DFT results

HSE06@PBE run on ordered Ge₀.₅Si₂.₅N₄ (Pm), +2.25% [010]/[001] shear strain finished: theoretical minimum vertical band gap = 5.784 eV
PBE+D3(BJ) run on HfMoS4 (P-6m2), -1% biaxial strain in the (0001) plane (remark: doubtful) finished: density of electronic states g(E) within roughly 0.2 eV on either side of the Fermi level = 0.130 states/eV per atom
DFT-LDA run on Fe3IrPtNi (P4mm) (remark: not the ground state) finished: density of electronic states g(E) within roughly 0.2 eV on either side of the Fermi level = 1.226 states/eV per atom, spin polarization ratio near the Fermi energy = -42.44 %, largest on-site spin moment = 2.880 Bohr magnetons
AM05 run on ordered Ta₀.₅Nb₀.₅P₂ (Cm), under uniaxial strain of +3.6% in the [100] direction finished: theoretical bandgap energy = 0.00 eV
CHGNet 0.3.0 (machine-learned potential) run on B1 lanthanum monotelluride (remark: without LO-TO splitting) finished: ω_max(Γ) = 98 cm^-1
SCAN run on WP (tungsten phosphide) (P6̄m2) finished: theoretical bandgap energy = 0.00 eV; vs experimental value: WP (B31, Pnma): band gap 0 eV (a metal, no gap)
AM05 run on NaCl-type sodium iodide, +0.5% (111) biaxial strain finished: direction-averaged hole mass m_h (harmonic mean) = 0.808 m0, elastic strain energy = -0.017 meV/atom, average in-plane stress (σ_xx + σ_yy)/2 (tensile > 0) = 0.121 GPa
PBE+D3(BJ) run on zinc-blende CdS (F-43m) finished: mean atomic volume = 25.1 Å³ per atom; vs experimental value: volume 24.81 Å³/atom (diffraction)
DFT (PBE) run on CoSn₃ (P4₂/mnm) finished: net magnetic moment μ = 0.19 μB/atom
WC run on Sb₂SeTe₂, 2D sheet (remark: without LO-TO splitting) finished: ω_max(Γ) = 187 cm^-1
DFT (PBEsol) run on HfWTi2Si4 (Pm), +1% uniaxial strain along [010] finished: longest Si–X distance (X = first-shell neighbor) = 2.801 Å, average Poisson strain = -0.335 %
HSE06@PBE run on BaSrZr₂O₆ (Amm2), +4.5% (001) biaxial strain, out-of-plane dimension fixed finished: theoretical bandgap energy = 4.77 eV
rigid-ion Morse (force field) run on ZrO2 (Pca21), -0.8% uniaxial strain along [001] finished: mean atomic volume = 11.4 Å³ per atom; vs experimental value: unstrained ZrO2 (Pca21): volume 11.28 Å³/atom (diffraction)
DFT (PBEsol) run on wurtzite zinc selenide (P6₃mc), -1% (0001) biaxial strain finished: strain perpendicular to the (0001) plane = 0.622 %
MACE-MPA-0 (machine-learned potential) run on Pb₂LaNbO₆ (C2/m) finished: enthalpy of formation = -2.37 eV per atom
DFT (PBE) run on RuIn3 (P42/mnm), +3% uniaxial strain along [001] finished: mean atomic volume = 23.2 Å³ per atom